{"formula": "GaSiTe", "sg": "R-3m", "xc": "r2SCAN+rVV10", "calculated monolayer band gap [eV]": 1.62, "calculated smallest direct gap of the isolated layer [eV]": 1.97, "calculated monolayer band gap with spin-orbit coupling [eV]": 1.54}
{"formula": "BiZnO3", "sg": "R3", "case": "(01-12) surface, ending in O over O and BiZn and, on the other side, ending in 2 O over Bi", "xc": "r2SCAN", "mean surface energy γ [J/m²]": 0.49, "average tensile surface stress (τ11 + τ22)/2 [N/m]": 1.4}
{"formula": "Cd1 Mg2 Se3", "sg": "Cc", "case": "cadmium-site vacancy (V_{Cd})", "xc": "r2SCAN+rVV10 with HSE06 band edges", "FWHM at 300 K of the luminescence from electron capture by a centre of charge -1 [eV]": 0.40}
{"formula": "Ca1 Mg1 O4 Sn1 (0 0 1)", "sg": "Imma", "case": "Ca-terminated, with 2 O beneath, from the bulk band edges", "xc": "r2SCAN", "electron affinity χ [eV]": 1.88}
{"formula": "Cu1 Ni3 (10-11)", "sg": "P-6m2", "case": "terminated by half a plane of Ni, with Ni and Ni beneath", "xc": "r2SCAN", "electron work function [eV]": 4.67}
{"formula": "magnesium sesquicarbide", "sg": "C2/m", "case": "neutral magnesium-site vacancy (V_{Mg}), Mg-rich", "xc": "r2SCAN", "formation energy E_f [eV]": 3.11}
{"formula": "monoclinic hafnium oxide", "case": "pair made of hafnium-site silicon and hafnium-site silicon (Si_{Hf}–Si_{Hf})", "xc": "HSE06", "remark": "some electrons of Si_Hf–Si_Hf(-4) may be the host's own; Si_Hf–Si_Hf(-4) may not be converged", "ε(−2/−4) − Ev [eV]": 5.42, "Ec − ε(−2/−4) [eV]": 0.27}
{"formula": "Fe8Al2Si", "sg": "C2/m", "case": "neutral Al vacancy, Al-rich", "xc": "r2SCAN", "formation energy E_f [eV]": 2.51}
{"formula": "LaFe₀.₇₅V₀.₂₅O₃", "sg": "Pnma", "case": "chemically disordered alloy", "xc": "r2SCAN+U", "mean atomic volume [Å³ per atom]": 12.2}
{"formula": "Pa1 Rb1 S3", "sg": "Pm-3m", "case": "hydrogen in an interstitial position (Hᵢ)", "xc": "r2SCAN+rVV10 with HSE06 band edges", "unpaired-electron count n_unp at a net charge of +1": 0.00, "unpaired-electron count n_unp at a net charge of 0": 1, "unpaired-electron count n_unp at a net charge of -1": 0.00}
{"formula": "BaIr2GaP", "sg": "I4mm", "case": "(101) surface, ending in half a plane of Ba over Ir", "xc": "r2SCAN", "electron work function [eV]": 2.62}
{"formula": "Ag2 Mg1 S4 Sn1", "sg": "I-4", "case": "magnesium-site aluminum (Al_{Mg})", "xc": "DD-RSH-CAM", "remark": "further charges may be stable", "ε(+1/0) − Ev [eV]": 2.50, "Ec − ε(+1/0) [eV]": 0.04}
{"formula": "As1 Au1 O1 S1", "sg": "P2₁", "case": "oxygen-site nitrogen (N_{O}), position 2a, x/a = 0.3, y/b = 0.63, z/c = 0.62", "xc": "DD-RSH-CAM", "ε(+1/0) − Ev [eV]": 0.16, "Ec − ε(+1/0) [eV]": 3.40, "ε(0/−1) − Ev [eV]": 1.50, "Ec − ε(0/−1) [eV]": 2.06}
{"formula": "Mo1 Sb4 V4 (1 1 0)", "sg": "I4/m", "case": "Sb-terminated, with V beneath", "xc": "r2SCAN", "azimuthally averaged tensile surface stress [N/m]": 0.3}
{"formula": "As₀.₇₅Ga₁.₂₅O₃", "sg": "C2/m", "case": "chemically disordered alloy", "xc": "r2SCAN", "remark": "The cell didn't keep the structure that is given, since its atoms moved up to 1.5 Å from their sites, so its values are those of a distorted form", "formation energy per atom [eV per atom]": -1.62}
{"formula": "Ag1 Al1 Hg2 Te4", "sg": "I-42m", "case": "silver-site vacancy (V_{Ag}), in the growth environment that most promotes this defect", "xc": "r2SCAN+rVV10 with HSE06 band edges", "defect formation energy at mid-gap [eV]": 0.16}
{"formula": "Ga5 N1 Sr6 (10-11)", "sg": "R-3c", "case": "Ga-terminated, with Sr, SrGa (out of Sr₂Ga) and Sr beneath and, on the other side, Ga-terminated, with Sr, Sr (out of Sr₂Ga) and Sr beneath", "xc": "r2SCAN", "mean surface energy γ [J/m²]": 0.80, "average tensile surface stress (τ11 + τ22)/2 [N/m]": 0.2}
{"formula": "Mn0.233Ga0.767Ni", "sg": "Pm-3m", "case": "random alloy", "xc": "r2SCAN", "mixing energy [meV/atom]": -12.9, "alloy interaction parameter [eV per shared site]": -0.144, "net spin moment ms [μB per atom]": 0.55, "ρ [g cm⁻³]": 8.64, "(V − V_Vegard)/V_Vegard [%]": -0.3}
{"formula": "Sc7 Si2 Te2 (0 0 1)", "sg": "Imm2", "case": "terminated by 2 Sc, with Sc beneath", "xc": "r2SCAN", "electron work function [eV]": 2.83}
{"formula": "Ba1 Cu1 (0001)", "sg": "P6₃/mmc", "case": "Ba-terminated, with 2 Cu beneath", "xc": "r2SCAN+rVV10", "electron work function [eV]": 2.58, "measured": "Ba1 Cu1 (P63/mmc): work function = 2.5 eV"}
{"formula": "F1 Na1 O4 P1 Y1", "sg": "C2/m", "case": "yttrium-site magnesium (Mg_{Y})", "xc": "r2SCAN with HSE06 band edges", "remark": "further charges may be stable", "FWHM at 300 K of the luminescence from electron capture by a centre of charge 0 [eV]": 0.86}
{"formula": "double perovskite Sr₂YSbO₆", "case": "yttrium-site vacancy (V_{Y})", "xc": "r2SCAN with HSE06 band edges", "ZPL (e⁻ capture at q = -2) [eV]": 3.97, "lattice relaxation energy for electron capture by the -2 charge state [eV]": 1.35, "⟨ħω⟩ (e⁻ capture, initial q = -2) [meV]": 49, "lower-bound Huang-Rhys factor for capture of an electron by the defect with charge -2": 27.4, "classical energy barrier to non-radiative electron capture by the defect in charge state -2 [eV]": 1.27, "luminescence peak if a centre of charge -2 captures an electron radiatively [eV]": 2.62}
{"formula": "Ag4 La3 Si2 (3 1 -3)", "sg": "C2/m", "case": "Ag4 La3 Si2-terminated, with Ag4 La3 Si2 beneath", "xc": "r2SCAN", "displacement of surface silicon atoms away from the middle of the slab [angstrom]": -0.10}
{"formula": "CaAl2Te4", "sg": "P4/nbm", "case": "Al vacancy, site 2d at 0.75 0.25 0.5", "xc": "r2SCAN+rVV10 with HSE06 band edges", "remark": "further charges may be stable", "unpaired-electron count n_unp at a net charge of +1": 0.00, "unpaired-electron count n_unp at a net charge of -1": 0.00, "unpaired-electron count n_unp at a net charge of -2": 1, "unpaired-electron count n_unp at a net charge of -3": 0.00}
{"formula": "Au1 Ba1 La1 S2 Se1", "sg": "Cmcm", "case": "gold-site vacancy (V_{Au})", "xc": "r2SCAN+rVV10 with HSE06 band edges", "remark": "further charges may be stable", "ε(0/−1) − Ev [eV]": 0.09, "Ec − ε(0/−1) [eV]": 2.34}
{"formula": "barium monoferrite (BaFe₂S₄)", "xc": "r2SCAN", "net spin moment [μB per atom]": 0.00}
{"formula": "Fe₁.₅V₀.₅O₃", "sg": "R-3c", "case": "chemically disordered alloy", "xc": "r2SCAN+U", "mean atomic volume [Å³ per atom]": 10.2}
{"formula": "Be1 P2 Si1", "sg": "I-42d", "case": "interstitial phosphorus (Pᵢ)", "xc": "HSE06", "remark": "further charges may be stable", "ε(+1/−1) − Ev [eV]": 1.28, "Ec − ε(+1/−1) [eV]": 0.60}
{"formula": "lanthanum orthoantimonate", "sg": "P2₁/c", "case": "interstitial oxygen (Oᵢ), in the growth environment that most promotes this defect", "xc": "r2SCAN with HSE06 band edges", "defect formation energy at mid-gap [eV]": 1.98}
{"formula": "indium gallium zinc oxide", "sg": "R3m", "case": "indium-site barium (Ba_{In})", "xc": "r2SCAN with HSE06 band edges", "remark": "further charges may be stable", "unpaired-electron count n_unp at a net charge of 0": 1, "unpaired-electron count n_unp at a net charge of -1": 0.00}
{"formula": "B6 Ca1 O18 Sr6 Zr1", "sg": "R-3", "case": "Ca–Sr antisite pair, charge: 0", "xc": "r2SCAN", "formation energy of a pair of neighbouring anti-site defects [eV]": 0.46}
{"formula": "α-alumina", "sg": "R-3c", "case": "pair made of oxygen-site chlorine and aluminum-site carbon (Cl_{O}–C_{Al})", "xc": "r2SCAN", "remark": "C_Al–Cl_O(-4) can rearrange into a lower defect; C_Al–Cl_O(-4) has rearranged away from the named sites; C_Al–Cl_O(-4) may not be converged; C_Al–Cl_O can rearrange into a lower defect; the host may rearrange around C_Al(-3); the host may rearrange around Cl_O(-1)", "association energy for C_{Al}′′′ + Cl_{O}′ → (C_{Al}-Cl_{O})′′′′ (> 0 is attractive) [eV]": 5.84}